Computed values

crystal	space group	system	experimental value	method	result
trigonal O9SeTe2	P-3m1	at 4 GPa	-	PBE	a 5.306 Å; unit-cell parameter c 6.500 Å; mass per unit volume 5.009 g/cm3; nearest-neighbor distance averaged over all atoms 1.848 Å; shortest Se–neighbor distance in the first coordination shell 1.811 Å; largest Se–ligand distance in the first coordination shell 1.811 Å
rhombohedral barium carbide (BaC2)	R-3m	-	BaC2 (I4/mmm): formation enthalpy -18 kcal/mol, or -0.26 eV/atom (298 K)	PET-OMAD-S (machine-learned potential)	ΔHf 0.2 eV atom⁻¹
GaAlO3	R3c	-	GaAlO3 (alloy, R-3c): band gap 6.45 eV (film, XPS energy-loss onset)	PBE	calculated VBM–CBM gap 4.0 eV
NbMn	Cmmm	-	-	PBE	a 3.174 Å; cell parameter along the b axis 4.522 Å; unit-cell parameter c 4.076 Å; mass per unit volume 8.393 g/cm3; nearest-neighbor distance averaged over all atoms 2.583 Å